r2SCAN run on Br2FeI2Li (No. 5), -0.75% biaxial strain parallel to (001) finished: maximum local spin moment = 3.800 Bohr magnetons, strain energy = 0.203 meV atom⁻¹, average in-plane stress (σxx + σyy)/2 (tensile > 0) = -0.122 GPa
HSE06 run on HfMo8 (I4/mmm) finished: volume = 15.9 A^3/atom
r2SCAN run on CoMoSi (No. 62) finished: electronic density of states near the Fermi level (within about 0.4 eV) = 0.774 states/eV per atom, G_VRH = 130.8 GPa, modulus of elasticity (Hill average) = 336.4 GPa, Hill-averaged Poisson ratio = 0.286, isotropic aggregate VP = 7.305 km/s, polycrystalline transverse sound velocity = 3.997 km/s
HSE06 run on Co4Fe3Ga2 (No. 164) finished: volume = 12.2 A^3/atom
SevenNet-0 (machine-learned potential) run on Ag3Ni6PdSn2 (No. 164) (remark: without LO-TO splitting) finished: highest phonon wavenumber at q = 0 (without LO–TO splitting) = 199 cm⁻¹
EAM (force field) run on Co4FeNi12Pt (No. 2), +2% [100] uniaxial strain finished: strain energy = 2.733 meV atom⁻¹, uniaxial stress (tension positive) = 3.939 GPa
SCAN run on BaC4O4 (barium squarate) (No. 141) (remark: doubtful: it includes the strain energy of another functional's geometry) finished: enthalpy of formation = -1.31 eV atom⁻¹
optPBE-vdW run on LuTaO4 (lutetium orthotantalate) (No. 36) finished: enthalpy of formation = -3.38 eV atom⁻¹
v2-sregTM run on Al4AsInSb4 (No. 82) (remark: doubtful) finished: electron band mass = 0.32 m0
r2SCAN run on Ca3OSi (No. 74), -1% [100] uniaxial strain finished: volume = 20.8 A^3/atom [observed: unstrained Ca3OSi (Pnma): volume = 20.98 Å³/atom (diffraction)]
PBEsol run on ordered Ta1.5Nb0.5Si (No. 63) finished: electronic density of states near the Fermi level (within about 0.4 eV) = 0.616 states/eV per atom
WC run on GaIn3S2Te2 (No. 22) finished: enthalpy of formation = -0.30 eV atom⁻¹
MACE-MPA-0 (machine-learned potential) run on Ba2CuIrO6 (No. 87), +3% biaxial strain parallel to (100) finished: strain energy = 10.54 meV atom⁻¹, average in-plane stress (σxx + σyy)/2 (tensile > 0) = 3.802 GPa
WC run on Bi2CsO5Rb (No. 1) (remark: doubtful) finished: direction-averaged hole mass mh (harmonic mean) = 1.351 m0
r2SCAN run on HfO2 (hafnium dioxide) (No. 205), keeping the PtO2 lattice (remark: doubtful) finished: direction-averaged hole mass mh (harmonic mean) = 0.985 m0
r2SCAN+D3(BJ)-ATM run on Cu3Pd5 (No. 193) finished: volume = 14.0 A^3/atom